- LiCuO2 (space group Cmcm): r²SCAN+U ρ 4.54 g cm⁻³, formation energy ΔEcp relative to the most competing phases 22 meV/atom
- BeCrO4 (space group P3_121): r²SCAN+rVV10 modulus of elasticity in shear 27 GPa, Young's modulus 63 GPa
- BaPbAl4O2(BO3)4 (space group P-1), (001) surface: DD-RSH-CAM, as a correction to r²SCAN IP (DD-RSH-CAM) 7.40 eV, electron affinity (EA) from the DD-RSH-CAM hybrid functional -0.02 eV
- LaI2Cl (space group Cmcm), (001) surface: r²SCAN+rVV10 surface energy 0.13 J/m²
- GdAg24InAl6F48 (space group P-1): DFT (r2SCAN) (remark: the magnetic order is undecided) largest site-resolved magnetic moment 6.83 Bohr magnetons, magnetization 0.08 T, energy advantage of parallel spin alignment over the best alternative arrangement 0.0 meV per magnetic atom
- BiCuS (space group P1), (001) slab: the study of adsorption in HSE06+D4 (starting from r²SCAN's structures) HCOO adsorption energy (HSE06+D4) -0.86 eV
- Sr2Ca(BO3)2 (space group C2/m): an estimate of Ce³⁺'s light (r²SCAN+U ΔSCF and a learned potential's force constants) estimated ΔE_Stokes(Ce³⁺) 0.56 eV, estimated FWHM of each of the two Ce³⁺ emission bands at 300 K 323 meV
- Ni5Ta3O12 (space group Cc): r²SCAN+U largest site-resolved magnetic moment 1.70 Bohr magnetons, magnetization 0.00 T, energy advantage of parallel spin alignment over the best alternative arrangement -1 meV per magnetic atom
- CaNi2Ga (space group Pmma): RPA on RPBE's orbitals, for r²SCAN's lowest face γ_RPA 0.74 J/m²
- Ni14Pd2B (space group I4/mmm): DFT (r2SCAN) theoretical bandgap 0.00 eV
- Ba3Bi4O12 (space group Im-3m): DFT (r2SCAN) E_f -1.74 eV per atom
- brannerite-type MgV2O6 (space group C2/m), (001) surface: r²SCAN+U+rVV10 surface energy 0.79 J/m²